[PET-OMat-S (machine-learned potential)] LaIrGe (No. 129) (remark: without LO-TO splitting): highest optical phonon frequency at Γ = 206 cm-1
[DFT-PBEsol] MgCd2Zn4O7 (No. 8), (001)-plane biaxial strain: +0.5% (remark: without LO-TO splitting): highest optical phonon frequency at Γ = 529 cm-1
[DFT (r2SCAN)] K3AuSeS (No. 161) (remark: without LO-TO splitting): highest optical phonon frequency at Γ = 338 cm-1
[DFT (r2SCAN)] CaBi2HfO6 (R3), -1.2% biaxial strain in the (0001) plane (remark: without LO-TO splitting): highest optical phonon frequency at Γ = 667 cm-1
[DFT-PBEsol] K2CdSnS4 (No. 121), pressure: 4.5 GPa (remark: without LO-TO splitting): highest optical phonon frequency at Γ = 364 cm-1
[DFT-PBEsol] NbInPb (No. 63), in the unit cell of NbInSn (remark: without LO-TO splitting): highest optical phonon frequency at Γ = 210 cm-1
[DFT (r2SCAN)] Y2LuAlO6 (R-3) (remark: without LO-TO splitting): highest optical phonon frequency at Γ = 697 cm-1
[HSE12s] AlNbO4 (No. 109), applied [001]–[100] shear of +2.25% (remark: without LO-TO splitting): highest optical phonon frequency at Γ = 904 cm-1
[hybrid DFT (HSE06)] Co2AlSi (No. 225), (110)-plane biaxial strain: -0.8% (remark: without LO-TO splitting): highest optical phonon frequency at Γ = 385 cm-1
[DFT (r2SCAN)] GeSi11C2 (No. 160), [0001] axis strained uniaxially by -0.8% (remark: without LO-TO splitting): highest optical phonon frequency at Γ = 747 cm-1
[hybrid DFT (HSE06)] Rb2LiAlF6 (No. 164) (remark: without LO-TO splitting): highest optical phonon frequency at Γ = 689 cm-1
[DFT (r2SCAN)] VNb2 (No. 139) (remark: without LO-TO splitting): highest optical phonon frequency at Γ = 204 cm-1
[PET-MAD-S 1.6+D3(BJ) (machine-learned potential)] CuAu-ordered CuAlSe2 (remark: without LO-TO splitting): highest optical phonon frequency at Γ = 389 cm-1
[PET-OMat-S+D3(BJ) (machine-learned potential)] Bi3SbSe2Te4 (No. 160), [1-100] axis strained uniaxially by -0.75% (remark: without LO-TO splitting): highest optical phonon frequency at Γ = 170 cm-1
[N12] RbHgInF6 (No. 149) (remark: without LO-TO splitting): highest optical phonon frequency at Γ = 464 cm-1
[DFT-PBEsol] Cs3WO3F3 (No. 146) (remark: without LO-TO splitting): highest optical phonon frequency at Γ = 893 cm-1
[GAM] In3AlAs2Sb2 (No. 156), pressure: 2 GPa (remark: without LO-TO splitting): highest optical phonon frequency at Γ = 323 cm-1
[hybrid DFT (HSE06)] B11 TiAu (P4/nmm), +0.8% uniaxial strain along [001] (remark: without LO-TO splitting): highest optical phonon frequency at Γ = 306 cm-1
[r2SCAN+D3(BJ)] HfZr2S2Se4 (No. 156), (0001)-plane biaxial strain: +1.5% (remark: without LO-TO splitting): highest optical phonon frequency at Γ = 312 cm-1
[GFN1-xTB (tight binding)] In2Ga2As3Sb (P3m1) (remark: without LO-TO splitting): highest optical phonon frequency at Γ = 247 cm-1
[DFT-PBEsol] Nb5Pd (No. 65) (remark: without LO-TO splitting): highest optical phonon frequency at Γ = 241 cm-1
[PET-OMat-S (machine-learned potential)] CsNaZn2P2 (P-3m1) (remark: without LO-TO splitting): highest optical phonon frequency at Γ = 307 cm-1
[DFT-PBEsol] lithium niobate-type MgTiO3, [0001] axis strained uniaxially by -1.5% (remark: without LO-TO splitting): highest optical phonon frequency at Γ = 784 cm-1 [experiment: unstrained MgTiO3 (R-3): highest zone-centre phonon = 714 cm⁻¹ (powder, 293 K, Raman spectroscopy)]
[hybrid DFT (HSE06)] Zr4Fe2Pt2Bi3Sb (No. 5) (remark: without LO-TO splitting): highest optical phonon frequency at Γ = 248 cm-1